Calculated properties

Formula	Space group	System	Method	Remark	Result	expt.
tetragonal LaCuAuGe₂	I4̄m2, no. 119	-	optB88-vdW	-	mean density of states in a window of roughly ±0.2 eV centred on EF 0.276 states/eV per atom	-
tetragonal RbCdF₂Cl	P4mm, no. 99	-	r²SCAN	-	low-frequency dielectric constant 5.1	-
trigonal Ca₂In₂S₅	P3̄m1, no. 164	-0.8% (0001) biaxial strain	rVV10	-	average volume per atom 25.4 Å3/atom	-
Al2TaNbO8	Immm	-	r²SCAN	-	direction-averaged hole mass mh (harmonic mean) 1.646 m_e; frequency of the highest optical mode at Γ in the computed cell 854.0 1/cm	-
rhombohedral W₄Mo₃	R3̄m, no. 166	-	MACE-MPA-0 (machine-learned potential)	-	average volume per atom 15.9 Å3/atom	-
orthorhombic Ba₂Zn₂SiPb	Amm2, no. 38	-	SevenNet-l3i5 (machine-learned potential)	-	average volume per atom 30.9 Å3/atom	-
anatase TiO₂	I4₁/amd, no. 141	uniaxial strain ε = +1% along [110]	r²SCAN	-	average transverse strain -0.414 %	-
tetragonal Ti₂VCu	P4₂/mmc, no. 131	-	PET-MAD-S 1.6 (machine-learned potential)	-	average volume per atom 14.4 Å3/atom	-
RbCdIrBr5Cl	P1	-	HISS	doubtful	electron effective mass m* 2.29 m_e	-
TiPSe	Immm	-	r²SCAN+rVV10	-	mean density of states in a window of roughly ±0.2 eV centred on EF 0.164 states/eV per atom	-
triclinic AgZnInTe₂Se	P1, no. 1	-	r²SCAN	-	enthalpy of formation -0.48 eV atom⁻¹	-
NbPtCu2	P4/mmm	-	SevenNet-l3i5 (machine-learned potential)	doubtful: it relaxed to a cell whose proportions differ from the given one's by over 8%	compression modulus 143 GPa	-
wurtzite ZnS	P63mc	+4.5% shear strain between [1-100] and [0001]	vdW-DF3-opt2	without LO-TO splitting	highest-frequency Γ mode without LO–TO splitting 332 1/cm	unstrained ZnS (F-43m): highest zone-centre phonon = 278 cm⁻¹ (at 16 K, by Raman scattering)
monoclinic BaAgSi₂P₃	P2₁/m, no. 11	-	PBEsol	-	average volume per atom 22.0 Å3/atom	-
tetragonal FeCoS₂	P4̄m2, no. 115	-	LDA (VWN)	-	mean density of states in a window of roughly ±0.4 eV centred on EF 0.546 states/eV per atom	-
hexagonal Zr₃Ti₃Ge₂P	P6̄2m, no. 189	-	vdW-DF-cx	-	mean density of states in a window of roughly ±0.2 eV centred on EF 0.365 states/eV per atom	-
monoclinic BiSbTe₃	P2₁/m, no. 11	-	HSE06	-	calculated band gap 0.80 eV	-
tetragonal AcSBr	P4/nmm, no. 129	-	HSE06	without LO-TO splitting	highest-frequency Γ mode without LO–TO splitting 252 1/cm	-
A15 Nb	-	-	HSE06	-	mean density of states in a window of roughly ±0.2 eV centred on EF 0.924 states/eV per atom	-
orthorhombic BaMnNiSbAs	C222₁, no. 20	-	r²SCAN	-	net spin moment 0.61 μB per atom	-
3R-NbSe₂	-	uniaxial strain ε = -1% along [112̄0]	rVV10	-	average volume per atom 22.7 Å3/atom	unstrained NbSe2 (R3m): volume = 21.62 Å³/atom (diffraction)
AgCu2I4	I-4	-	PET-OMat-S (machine-learned potential)	-	average volume per atom 33.2 Å3/atom	-
monoclinic ordered Ga₀.₇₅Al₀.₂₅Sb₀.₇₅As₀.₂₅	Cm, no. 8	-	PBEsol	-	compression modulus 56 GPa	-
tetragonal Pd₄CuIn₃	P4/mmm, no. 123	-	vdW-DF2	-	mean density of states in a window of roughly ±0.2 eV centred on EF 0.395 states/eV per atom	-
alpha-AgGaO₂	-	uniaxial strain ε = -3% along [0001]	r²SCAN	-	average transverse strain 0.786 %	-
tetragonal ordered BaS₀.₂₅Se₀.₇₅	P4/mmm, no. 123	-	MGGAC	doubtful	electron effective mass m* 0.43 m_e	-
tetragonal ScIn₂Al	P4/mmm, no. 123	-	vdW-DF2	-	elastic stiffness constant C33 73.02 GPa; elastic stiffness constant C44 15.84 GPa; νH 0.329; aggregate compressional wave velocity VP 3.582 km s⁻¹; polycrystalline transverse sound velocity 1.809 km s⁻¹; Debye temperature from elastic wave velocities 211.6 K	-
trigonal ordered AlP₀.₅As₀.₃₇₅Sb₀.₁₂₅	P3m1, no. 156	-	r²SCAN-L	-	direction-averaged hole mass mh (harmonic mean) 0.313 m_e	-
tetragonal WAg₂Cu	P4/mmm, no. 123	-	SG4	doubtful	mean Fermi velocity ⟨vF⟩ 4.406 10⁵ m/s	-
trigonal Rh₃Ag₂Sb	P3̄m1, no. 164	-	HSE06	-	mean density of states in a window of roughly ±0.2 eV centred on EF 0.541 states/eV per atom	-
RbSbO2	C2/c	-	PBEsol+D3(BJ)	-	average high-frequency dielectric constant 3.626; polarization-averaged long-wavelength refractive index 1.904	-
orthorhombic W₂Ru₃Al₃	Amm2, no. 38	-	PET-OMAD-S (machine-learned potential)	-	lowest zone-centre optic mode frequency (negative when imaginary) 103.7 1/cm	-